Simulation summary

| crystal | symmetry | theory | remark | volume per atom [A^3/atom] | experiment |
|---|---|---|---|---|---|
| Fe3Co2Pt4Ni | Pmm2, orthorhombic | EAM (force field) | - | 12.5 | - |
| ZrSe | Cmcm | PBEsol | - | 19.3 | - |
| SrMn2F6 | C2/m, monoclinic | r2SCAN | not the ground state | 15.7 | - |
| Ca2Ta2O7 | C2/m | PBEsol | - | 15.9 | Ca2Ta2O7 (Fd-3m): volume = 12.67 Å³/atom (diffraction) |
| NiAg3Al | Cm | EAM (force field) | - | 15.9 | - |
| TiRu3Al2 | P-3m1 | PBEsol | - | 13.5 | - |
| ordered Mg0.25Hg0.25Cd0.5S | Cm, monoclinic | PBEsol | doubtful: it relaxed to a cell whose proportions differ from the given one's by over 8% | 24.3 | - |
| Pb2SO4F2 | C2/c, monoclinic | MACE-MPA-0 (machine-learned potential) | - | 15.2 | volume = 14.53 Å³/atom (diffraction) |
| Ti8Si | I4/mmm, tetragonal | PET-OMat-S (machine-learned potential) | - | 16.6 | - |
| BeHgS2 | Pmn2_1, orthorhombic | HSE06 | - | 19.2 | - |
| CuAgAl2S3Te | P1, triclinic | PET-MAD-S 1.6 (machine-learned potential) | - | 21.8 | - |
| Ti3Co3RuAl | C2221 | PET-OMat-S (machine-learned potential) | - | 13.3 | - |
| Mo2VSe5Te | Cm, monoclinic | rev-vdW-DF2 | - | 21.0 | - |
| SrRuPb2O6 | P21/c | PBEsol | - | 14.4 | - |
| Pb3SSe2 | P2_1/m, monoclinic | PBEsol | - | 27.4 | - |
| Cs4PdPtNi2H12 | C2/m, monoclinic | PBEsol | - | 16.4 | - |